DFT results

compound	symmetry	method	volume [Å3/atom]	lab value
Ga2 Hg1 S4	Ama2	PET-OMAD-S (machine-learned potential)	22.4	Ga2 Hg1 S4 (I-4): volume 22.21 Å³/atom (diffraction)